{"formula": "ordered ReS1.5Se0.5", "sg": "Cm", "xc": "r2SCAN+rVV10", "DOS within ~0.2 eV of E_F [states/eV per atom]": 0.266}
{"formula": "B2 PdCu", "case": "-2% biaxial strain in the (001) plane", "xc": "PBEsol", "remark": "doubtful", "DOS within ~0.2 eV of E_F [states/eV per atom]": 0.721}
{"formula": "Si", "sg": "C2/m", "case": "+2.4% uniaxial strain along [100]", "xc": "optB88-vdW", "calculated minimum direct energy gap [eV]": 0.643, "experimental value": "unstrained Si (Fd-3m): smallest direct gap 3.29 eV (single crystal, 300 K, low-field Schottky-barrier electroreflectance)"}
{"formula": "ZrPbO3", "sg": "Amm2", "xc": "MACE-MPA-0 (machine-learned potential)", "remark": "without LO-TO splitting", "highest optical phonon frequency at Γ [cm-1]": 537}
{"formula": "Bi2SrBa3O9", "sg": "P-3m1", "xc": "PBEsol", "formation enthalpy [eV/atom]": -2.07}
{"formula": "Al3Y2Sc3N8", "sg": "Cm", "case": "-1.6% biaxial strain in the (010) plane", "xc": "PET-OMat-S+D3(BJ) (machine-learned potential)", "mean atomic volume [Å^3/atom]": 11.0}
{"formula": "low cristobalite (SiO2)", "xc": "r2SCAN", "calculated minimum direct energy gap [eV]": 6.064, "experimental value": "SiO2 (P42/mnm): optical gap 8.75 eV (single crystal, 290 K, optical absorption threshold)"}
{"formula": "Ni2PtFe", "sg": "P2/m", "case": "+0.75% biaxial strain in the (010) plane", "xc": "PBEsol", "a [Å]": 5.182, "cell parameter along the b axis [Å]": 3.590, "unit-cell edge length c [Å]": 8.138, "density ρ [g/cc]": 12.70, "mean nearest-neighbor separation [Å]": 2.486, "shortest bond length from Ni to its first coordination sphere [Å]": 2.438}
{"formula": "ordered InSe0.75S0.25", "sg": "P3m1", "xc": "rev-vdW-DF2", "mean atomic volume [Å^3/atom]": 29.2}
{"formula": "tetragonal SrZrO3", "sg": "I4/mcm", "xc": "BLYP", "mean atomic volume [Å^3/atom]": 14.6, "experimental value": "SrZrO3 (Pnma): volume 13.79 Å³/atom (diffraction)"}
{"formula": "Ga2TeSe", "case": "sheet, +3% biaxial strain in its plane", "xc": "revPBE", "calculated minimum direct energy gap [eV]": 1.076}
{"formula": "ordered AlAs0.8Sb0.2", "sg": "R3m", "case": "+0.8% uniaxial strain along [0001]", "xc": "PBEsol", "average Poisson strain [%]": -0.171}
{"formula": "TaMoS4", "sg": "P-6m2", "case": "-1% biaxial strain in the (0001) plane", "xc": "PBE+D3(BJ)", "DOS within ~0.2 eV of E_F [states/eV per atom]": 0.385, "strain energy [meV atom⁻¹]": 3.470, "average in-plane stress (σ_xx + σ_yy)/2 (tensile > 0) [GPa]": -2.872}
{"formula": "Al4AgNiCo2", "sg": "Pmmm", "case": "-0.5% uniaxial strain along [100]", "xc": "PBEsol", "mean atomic volume [Å^3/atom]": 12.5}
{"formula": "V4N", "sg": "Pm-3m", "xc": "PBE", "DOS within ~0.2 eV of E_F [states/eV per atom]": 1.292}
{"formula": "MnTe", "sg": "Cmc21", "case": "+1.5% uniaxial strain along [010], other dimensions held", "xc": "vdW-DF2", "direction-averaged hole mass m_h (harmonic mean) [m_e]": 1.311, "maximum local spin moment [μB]": 4.231, "experimental value": "MnTe (hexagonal, P63/mmc): hole mass 0.47 m_e (5e+19 carriers per cm³, 77 to 240 K, p-type, from thermopower); unstrained MnTe (P63/mmc): ordered moment 4.35 μB (single crystal, for Mn, single-crystal neutron diffraction at 90 K)"}